Computed values

Cd₇S₃SeTe₃ (R3m) / PET-OMat-S (machine-learned potential) / C44 12.70 GPa / Poisson's ratio from the Hill-averaged bulk and shear moduli 0.341 / isotropic aggregate V_P 3.453 km s⁻¹ / transverse sound velocity v_t of the polycrystalline aggregate 1.698 km s⁻¹ / θ_D from the mean sound velocity 181.0 K
CaCoS₂O₈ (C2/m) / LAK (remark: doubtful: it includes the strain energy of another functional's geometry) / E_form -2.0 eV per atom
LaZr₃N₄ (Cmmm) / HSE06 (remark: doubtful: it includes the strain energy of another functional's geometry) / E_form -1.6 eV per atom
Ge₃As₄ (Fd-3m) / GGA-PBEsol / density of states N(E) averaged over approximately E_F ± 0.4 eV 0.539 states/eV per atom / largest normal-mode wavenumber at the simulation cell's Brillouin-zone center 221.0 cm^-1
Mg₂PbGeAs₄ (I-4) / GGA-PBEsol / lowest ω_opt(Γ) (< 0 if imaginary) 49.99 cm^-1
wurtzite BeSe, shear strain of +4.5% between the [1-100] and [11-20] directions / GGA-PBEsol (remark: without LO-TO splitting) / ω_max(Γ) 565 cm^-1 [measured: BeSe (F-43m): highest zone-centre phonon = 501 cm⁻¹ (film, Raman scattering)]
In2Ga2NAs3 (Cm) / GFN1-xTB (tight binding) / largest normal-mode wavenumber at the simulation cell's Brillouin-zone center 430.6 cm^-1
Li₃Cu (Pmm2) / SOGGA / E_form 0.1 eV per atom
Sc₂SeS (R3m) / GGA-PBEsol / E_form -1.9 eV per atom
Cu₂CdSnS₂Te₂ (Fmm2) / HSE06 / theoretical E_gap 0.6 eV
GeO₂ (Ima2), -2% [100] uniaxial strain / PET-OMat-S (machine-learned potential) / atomic volume 20 Å^3/atom [measured: unstrained GeO2 (P42/mnm): volume = 9.26 Å³/atom (diffraction)]
FePb₃SeTe₃ (R3m) / HSE06 (remark: not the ground state) / largest local spin magnetic moment μ_spin 3.503 μ_B
ScInAlN₃ (P3m1), (0001) in-plane biaxial strain of -1% / RS-DDH / theoretical E_gap 2.6 eV
Mg₄ZnO₅ (R-3m) / GGA-PBEsol / low-frequency dielectric constant 12
Ga₃AlPAs₃ (P3m1), (0001) in-plane biaxial strain of -1% / GGA-PBEsol (remark: without LO-TO splitting) / ω_max(Γ) 380 cm^-1
wurtzite CdS (P63mc) / r2SCANh / theoretical E_gap 2.2 eV [measured: band gap = 2.42 eV (hexagonal)]